DFT results

With DFT (PBE), we obtain for orthorhombic Au1 Cd2 Cu1 Pb2 [F222] (uniaxially strained by +1.5% along [001]) (remark: doubtful) a uniaxial stress, positive in tension of 0.686 GPa.

As measured, unstrained SiC (P3m1) has a volume of 10.35 Å³/atom (diffraction). With PET-OMat-S (machine-learned potential), we obtain for 14H-SiC ((10-10) in-plane biaxial strain of +0.75%) a volume of 10.6 Å³ per atom.

With DFT-LDA, we obtain for trigonal Ca1 O3 Zr1 [P3m1] ((0001) in-plane biaxial strain of -2%) (remark: without LO-TO splitting) a highest zone-center phonon of 626 cm⁻¹.

With HSE06 hybrid DFT, we obtain for a sheet of CrBr3 (+1% biaxial strain in its plane) a calculated band gap of 2.90 eV.

With DFT (PBEsol), we obtain for orthorhombic Fe1 Pd2 Pt1 [Pmmm] (uniaxially strained by -0.8% along [010]) a density of states within about 0.2 eV of the Fermi level of 0.975 states/eV per atom, a mean Fermi velocity of 3.166 10⁵ m/s, a spin polarisation near the Fermi level of -30.76 %, a largest spin moment on one atom of 3.106 μB, an energy relative to the unstrained cell of 0.407 meV/atom and a uniaxial stress, positive in tension of -1.052 GPa.

Calculations on monoclinic Ga2 In1 Lu1 O6 [Cm] with revPBE yield a volume of 12.6 Å³ per atom.

Calculations on NbSiC2 [P3m1] (P3m1 order with 38% unlike pairs) with r2SCAN meta-GGA (remark: doubtful: it includes the strain energy of another functional's geometry) yield an energy relative to the P3m1 order with 25% unlike pairs of 67.14 meV/atom.

Calculations on cubic Li3 Pb1 [Fm-3m] (constrained to the Li3Ga lattice) with DFT (PBE) yield an elastic constant C44 of 41.58 GPa, a Poisson's ratio (Hill average) of 0.281, a longitudinal speed of sound in a polycrystal of 3.638 km/s, a transverse speed of sound in a polycrystal of 2.008 km/s and an elastic Debye temperature of 263.1 K.

Measurements on Si0.5Ge0.5 (diamond-type random alloy, Fd-3m) find a highest zone-centre phonon of 490 cm⁻¹ (film, 300 K, Raman scattering). With DFT-LDA, we obtain for hexagonal Ge1 Si1 [P63mc] (under biaxial strain of -4.5% in the (0001) plane, other dimensions fixed) (remark: doubtful: differences from other cells or methods may come from unequal k-meshes, smearings or other settings; without LO-TO splitting) a highest zone-center phonon of 546 cm⁻¹.

With DFT (PBEsol), we obtain for orthorhombic Ga1 Mn2 Pt1 [Pmmm] a density of states within about 0.4 eV of the Fermi level of 0.782 states/eV per atom and a largest spin moment on one atom of 3.064 μB.

Calculations on trigonal In1 Li1 Se1 Te1 [P3m1] with MACE-MPA-0 (machine-learned potential) yield an elastic constant C44 of 8.99 GPa, a Poisson's ratio (Hill average) of 0.324, a longitudinal speed of sound in a polycrystal of 2.986 km/s, a transverse speed of sound in a polycrystal of 1.525 km/s and an elastic Debye temperature of 174.7 K.

With GFN1-xTB (tight binding), we obtain for HfSi5N8 [F-43m] a bulk modulus of 207 GPa.

With vdW-DF-cx, we obtain for tetragonal Cl6 Cs2 Pb1 Sn1 [P4/mmm] an electron effective mass of 0.24 electron masses.

Calculations on trigonal C2 Si2 Sn1 Zr1 [P3m1] with rev-vdW-DF2 yield a density of states within about 0.2 eV of the Fermi level of 0.538 states/eV per atom.

Calculations on Fe2AsI [P-6m2] (on the lattice of Fe2AsBr) with DFT (PBE) yield a density of states within about 0.2 eV of the Fermi level of 0.876 states/eV per atom, a mean Fermi velocity of 1.983 10⁵ m/s, a spin polarisation near the Fermi level of -56.16 % and a largest spin moment on one atom of 1.708 μB.

Calculations on antifluorite Li2Te [Fm-3m] (+2.25% uniaxial strain along [001], other dimensions held) with DFT (PBE) yield a calculated smallest direct gap of 3.044 eV.